Calculated properties

HSE06@PBE gives K2 O3 Si1 in No. 63 a calculated band gap of 6.04 eV.
HSE06@PBE gives the (100) Al1 O4 P1 surface in No. 82 (5.1-Å-thick slab) a calculated band gap of 7.28 eV. In the lab, bulk Al1 O4 P1 (phase not stated) shows an optical gap of 8.1 eV.
GGA-PBEsol predicts that Pt1 Sc2 Zn1 in No. 225 has a calculated band gap of 0.00 eV.
r²SCAN predicts that B1 P1 in No. 194 (remark: doubtful: so small a gap may close between the k-points) has a calculated band gap of 0.04 eV. In the lab, B1 P1 (F-43m) shows a band gap of 2.0 eV (298 K).
GGA-PBE predicts that Mo4Ag in Fmmm has a calculated band gap of 0.00 eV.
HSE predicts that the (110) β-Lu2Si2O7 surface (5.3-Å-thick slab) has a calculated band gap of 5.19 eV. In experiments on bulk Lu2Si2O7 (C2/m), the optical gap is 7.15 eV (10 K, exciton peak in synchrotron VUV luminescence excitation).
HSE predicts that Ag3 As1 Ca3 P2 in No. 174 has a calculated band gap of 0.22 eV.
r2SCAN+D3(BJ) predicts that Al1 Cd1 In1 S4 in No. 160 has a calculated band gap of 1.38 eV. Experimentally, Al1 Cd1 In1 S4 (hexagonal) has a band gap of 3.2 eV.
DFT-LDA predicts that I1 Sb1 Se1 in No. 62 has a calculated band gap of 1.20 eV. When it is measured, the band gap is 1.66 eV (indirect).
GGA-PBE gives the (010) Al4 As1 P2 Sb1 surface in No. 8 (8.1-Å-thick slab) a calculated band gap of 1.12 eV.
PW91 predicts that a slab model of the (001) surface of In1 N3 Sc2 (roughly 10 Å in thickness, a {110} face of the cubic parent, outermost scandium substituted with yttrium) has a calculated band gap of 0.49 eV.
HSE06@PBE predicts that a sheet of BN has a calculated band gap of 5.64 eV.
GGA-PBE predicts that the (001) Pb3 S1 Se2 surface in No. 71 (13.0-Å-thick slab) has a calculated band gap of 0.98 eV.
GGA-PBEsol predicts that the (110) fluorite-type Al2Cu surface (10.2-Å-thick slab) has a calculated band gap of 0.00 eV. As measured, bulk Al2Cu (Al2Cu type, I4/mcm) has a band gap of 0 eV (a metal, no gap).
HSE06@PBE gives the (10-10) surface of 2H-AuAlO2 in P63/mmc (7.6 Å film) a calculated band gap of 1.15 eV.
RPBE predicts that the (100) N1 Ti1 Zr1 surface in No. 31 (7.9-Å-thick slab) has a calculated band gap of 0.00 eV.
r2SCAN+SOC gives Al4 Cu1 Pt1 in No. 166 a calculated band gap of 0.00 eV.
GGA-PBE gives a (110) slab of zircon (ZrSiO4) (9.4-Å-thick slab) a calculated band gap of 4.19 eV. Experiment gives bulk ZrSiO4 (I41/amd) a band gap of 7.1 eV (estimate from synchrotron-excited luminescence spectra).
rSCAN predicts that the (11-20) S1 Te2 Zn3 surface in No. 156 (6.2-Å-thick slab) has a calculated band gap of 2.06 eV.
r²SCAN gives the (001) Bi2 Ca1 surface in No. 63 (11.3-Å-thick slab) a calculated band gap of 0.00 eV. In experiments on bulk Bi2 Ca1 (Cmcm), the band gap is 0 eV (a metal, no gap).
GGA-PBE gives a sheet of Pb4Te3Se a calculated band gap of 1.15 eV.
RPBE gives the (100) surface of In2AlAs2Sb in Imm2 (6.5 Å film) a calculated band gap of 0.37 eV.
GGA-PBEsol predicts that Ga1 N2 Sc1 in No. 10 has a calculated band gap of 1.22 eV.
r2SCAN+D3(BJ) gives the (110) chalcopyrite CuAlS2 surface (9.4-Å-thick slab) a calculated band gap of 1.73 eV. When bulk CuAlS2 (chalcopyrite, I-42d) is measured, the band gap is 3.5 eV (298 K).
PBE+D3(BJ) gives a sheet of skippenite (Bi2Se2Te) in R-3m (2 layers) a calculated band gap of 0.72 eV. In experiments on bulk Bi2Se2Te (alloy, R-3m), the band gap is 0.25 eV (ARPES at 10-80 K).
GGA-PBE predicts that Cd2 Hg1 Te3 in No. 119 (remark: doubtful: the gap is so narrow that the bands may be crossed or inverted) has a calculated band gap of 0.05 eV.
vdW-DF-cx predicts that the (110) cubic GaN surface (6.4-Å-thick slab) has a calculated band gap of 1.48 eV. As measured, bulk GaN (zincblende, F-43m) has a band gap of 3.3 eV (0 K, direct).
GGA-PBE gives Mo1 S3 Se1 W1 in No. 8 a calculated band gap of 0.85 eV.
HSE06@PBE gives a 2D sheet of S2 Se1 Zr1 in No. 6 (2-layer slab) a calculated band gap of 1.68 eV.
rev-vdW-DF2 predicts that a 2D sheet of Ge1 Sb2 Te4 in No. 160 (1-layer) has a calculated band gap of 0.36 eV.
GGA-PBEsol predicts that the (010) surface of baddeleyite-type TiO2 in P21/c (9.7 Å film) has a calculated band gap of 1.99 eV. In experiments on bulk TiO2 (phase not stated), the band gap is 3.12 eV (300 K).
PBE0@PBE predicts that the (11-20) surface of Mg3SSe2 in P3m1 (8.3 Å film) has a calculated band gap of 4.57 eV.